First-principles data

When Ca8La8Mn7Fe8GeO48 in P1 is calculated with r2SCAN+U, the shear modulus is 96 GPa and the Young's modulus is 245 GPa.
We ran HSE06 on monoclinic ZnBe<sub>2</sub>S<sub>3</sub> in Cc and found that its theoretical band gap is 4.1 eV.
We ran r2SCAN+rVV10 on tetragonal LiLa<sub>3</sub>Te<sub>4</sub> in I4/mmm and found that its density is 5.89 g/cm³, its energy above competing phases is 14 meV/atom, its cohesive energy is 4.76 eV/atom and its states at Fermi level is 0.46 per eV per atom.
When triclinic Lu<sub>17</sub>PdAl<sub>6</sub>O<sub>36</sub> in P1 is calculated with r2SCAN, the formation energy is -3.5 eV/atom.
We ran r2SCAN on Ag3Cu3P2S8 in P1 and found that its bulk modulus is 71 GPa.
We ran r2SCAN+rVV10 on the (100) facet of monoclinic Bi<sub>5</sub>CuS<sub>8</sub> in C2 and found that its ionization potential is 5.1 eV.
When the (112) facet of tetragonal GaPb<sub>2</sub>Sb in I-42d is calculated with r2SCAN+rVV10, the surface energy is 0.5 J/m2.
We ran r2SCAN on a neutral W vacancy in raspite (PbWO<sub>4</sub>) in P2<sub>1</sub>/c and found that its change of the net moment by a vacancy is 0.00 μB.
We ran r2SCAN on tetragonal BaCu<sub>8</sub>P<sub>4</sub> in I4/m and found that its magnetic moment is 0.0 μB/atom.
We ran r2SCAN on the (101) facet of tetragonal AgAlSnSe<sub>4</sub> in I-4 and found that its surface energy is 0.4 J/m2.
We ran r2SCAN on Rb3V5O14 in P31m and found that its theoretical band gap is 2.4 eV.
We ran r2SCAN+rVV10 on trigonal LaNiI in P-3m1 and found that its magnetic moment is 0.0 μB/atom.
We ran G0W0 from r2SCAN on tetragonal Cd<sub>2</sub>GeSiAs<sub>4</sub> in I-4 and found that its theoretical band gap by G0W0 is 1.02 eV.
We ran HSE06 on monoclinic LaYS<sub>3</sub> in P2<sub>1</sub>/m and found that its theoretical band gap is 1.5 eV. Experiment gives LaYS3 (P21/m) a band gap of 2.0 eV (at an unstated temperature).
When pucherite (BiVO<sub>4</sub>) is calculated with r2SCAN+rVV10, the bulk modulus is 100 GPa. Measurements on BiVO4 (C2/c) find a bulk modulus of 150 GPa.
When orthorhombic Ba<sub>2</sub>Ge<sub>2</sub>Se<sub>5</sub> in Pnma is calculated with HSE06, the theoretical band gap is 2.0 eV.
When orthorhombic ScCuAl in Amm2 is calculated with r2SCAN, the formation energy is -0.4 eV/atom.
When orthorhombic TaZnAl in Amm2 is calculated with r2SCAN, the theoretical band gap is 0.0 eV.
We ran r2SCAN+rVV10 on orthorhombic PtSiSb in Pbca and found that its shear modulus is 88 GPa and its Young's modulus is 218 GPa.
We ran HSE06 on Cd5SeS4 in I-4m2 and found that its theoretical least direct gap is 1.93 eV and its theoretical band gap with spin-orbit coupling is 1.86 eV.
We ran r2SCAN on tetragonal Ag<sub>2</sub>MnGeTe<sub>4</sub> in I-42m and found that its density is 5.65 g/cm³, its energy above competing phases is 13 meV/atom and its cohesive energy is 2.95 eV/atom.
We ran band alignment (HSE06, as a correction to r2SCAN+rVV10) on the (110) surface of chalcopyrite CuGaSe2 in I-42d and found that its limiting barrier from CdTe by HSE06 is -0.11 eV, its barrier for holes from CdTe by HSE06 at the most stable face is -0.11 eV and its barrier for electrons from CdTe by HSE06 at the most stable face is -0.07 eV.
When MgZn7O8 in Cm is calculated with HSE06, the density is 5.31 g/cm³ and the energy above competing phases is 9 meV/atom.
When the (11-1) facet of monoclinic BeP<sub>2</sub> in C2/c is calculated with r2SCAN, the surface energy is 0.9 J/m2.